Calculated properties

When KInTe2 [I4/mcm, no. 140] (in the TlInTe2 lattice) is calculated with GGA-PBEsol, the mean distance to the nearest neighbour is 2.999 Å and the mean distance from the K site to its 10 nearest neighbours is 3.558 Å.
We ran PET-MAD-S 1.6 (machine-learned potential) on MgZnO2 [R-3m, no. 166] (under biaxial strain of +3% in the (0001) plane) and found that its energy relative to the unstrained cell is 18.63 meV/atom and its mean in-plane stress, positive in tension is 10.06 GPa.
We ran SevenNet-l3i5 (machine-learned potential) on Cs2TeI6 [Fm-3m] (+0.8% biaxial strain in the (001) plane) and found that its energy relative to the unstrained cell is 0.192 meV/atom and its mean in-plane stress, positive in tension is 0.077 GPa.
When β-LiAl [Fd-3m] (at 20 GPa) is calculated with r²SCAN, the Drude plasma energy (mean over directions) is 2.560 eV and the resistivity times mean free path, ρλ (mean over directions) is 38.45 10⁻¹⁶ Ω m².
We ran PET-OMAD-S (machine-learned potential) on YCu [R-3m, no. 166] and found that its volume is 20.1 Å³/atom.
When TiTaCN [P3m1, no. 156] (in the ZrTaCN lattice) is calculated with GGA-PBEsol, the resistivity from phonons at 300 K (in the basal plane) is 52.47 μΩ cm, the resistivity from phonons at 300 K (along c) is 28.80 μΩ cm, the electron-phonon coupling constant λ is 0.530 and the electrons' mean free path at 300 K is 5.121 nm.
We ran GGA-PBEsol on BaScGeH [P-6m2] and found that its density is 4.862 g/cm³, its mean distance to the nearest neighbour is 2.501 Å, its lattice constant a is 4.690 Å, its lattice constant c is 4.589 Å and its mean distance from the Sc site to its first shell of neighbours is 2.295 Å.
When SnSi [F-43m] is calculated with PET-OMAD-S (machine-learned potential), the volume is 26.9 Å³/atom.
When TcSi [P213, no. 198] is calculated with GGA-PBE, the calculated band gap is 0.00 eV.
When YTlS2 [R-3m, no. 166] is calculated with DFT-LDA, the volume is 24.2 Å³/atom.
When SrMg3O4 [Pm-3m, no. 221] is calculated with GGA-PBEsol (remark: doubtful: the cell and its end members may not have kept one structure), the energy of mixing from SrO and MgO in the Fm-3m structure is 349.0 meV/atom.
We ran GW (G0W0 from PBE) on antifluorite lithium telluride (under uniaxial strain of -1.2% in the [111] direction) and found that its calculated band gap is 3.67 eV.
We ran PET-OMat-S (machine-learned potential) on titanium [P6/mmm, no. 191] (under biaxial strain of -1% in the (0001) plane) and found that its energy relative to the unstrained cell is 3.005 meV/atom and its mean in-plane stress, positive in tension is -2.870 GPa.
When half-Heusler titanium cobalt antimonide ((001) biaxial strain, ε∥ = +2.4%, ε⊥ = 0) is calculated with GW (G0W0 from PBE), the calculated band gap is 1.34 eV.
We ran GGA-PBE on sodium [P63/mmc, no. 194] and found that its density of states within about 0.4 eV of the Fermi level is 0.463 states/eV per atom and its energy relative to the bcc structure is -1.60 meV/atom.
When Ga3AlAs4 [I-42m, no. 121] is calculated with GGA-PBEsol (remark: without LO-TO splitting), the highest zone-center phonon frequency is 355 cm-1.
We ran LAK on triniobium aluminide [Immm, no. 71] (remark: doubtful: it includes the strain energy of another functional's geometry) and found that its formation energy is -0.15 eV/atom. When Nb3Al (Pm-3n) is measured, the formation enthalpy is -77 kJ/mol, or -0.2 eV/atom (powder, 298 K, Knudsen effusion vapour pressure).
When Ni3RhAl4 [Im-3m, no. 229] is calculated with GGA-PBEsol, the density is 6.589 g/cm³, the mean distance to the nearest neighbour is 2.511 Å, the lattice constant a is 5.799 Å, the mean distance from Ni to its 8 nearest neighbours is 2.511 Å and the mean distance from Rh to its 8 nearest neighbours is 2.511 Å.
We ran GGA-PBEsol on AlBNP [P3m1, no. 156] (under uniaxial strain of -1.5% in the [1-100] direction) (remark: without LO-TO splitting) and found that its highest zone-center phonon frequency is 858 cm-1.
When Ag2InSn [P4/mmm, no. 123] is calculated with r²SCAN, the formation energy is 0.09 eV/atom.
We ran EAM (force field) on TiW2 [I4/mmm, no. 139] and found that its elastic constant C44 is 133.6 GPa, its Poisson's ratio (Hill average) is 0.281, its longitudinal speed of sound in a polycrystal is 5.145 km/s, its transverse speed of sound in a polycrystal is 2.842 km/s and its elastic Debye temperature is 371.4 K.
We ran WC on rock-salt boron phosphide and found that its density of states within about 0.2 eV of the Fermi level is 0.375 states/eV per atom, its mean Fermi velocity is 10.94 10⁵ m/s and its energy relative to the zinc blende structure is 1013 meV/atom.
We ran GGA-PBEsol on lead titanate [P4mm, no. 99] (remark: without LO-TO splitting) and found that its highest zone-center phonon frequency is 649 cm-1. In experiments on it, the highest zone-centre phonon is 794 cm⁻¹ (tetragonal, single crystal, A1(LO3) mode, Raman).
We ran PBE+D3 on rock-salt lanthanum antimonide [Fm-3m, no. 225] (under biaxial strain of -3% in the (001) plane) and found that its mean Fermi velocity is 4.942 10⁵ m/s, its Drude plasma energy (mean over directions) is 1.804 eV, its Drude plasma energy (in the basal plane) is 1.835 eV, its Drude plasma energy (along c) is 1.740 eV, its resistivity times mean free path, ρλ (mean over directions) is 81.38 10⁻¹⁶ Ω m² and its resistivity times mean free path, ρλ (in the basal plane) is 79.25 10⁻¹⁶ Ω m².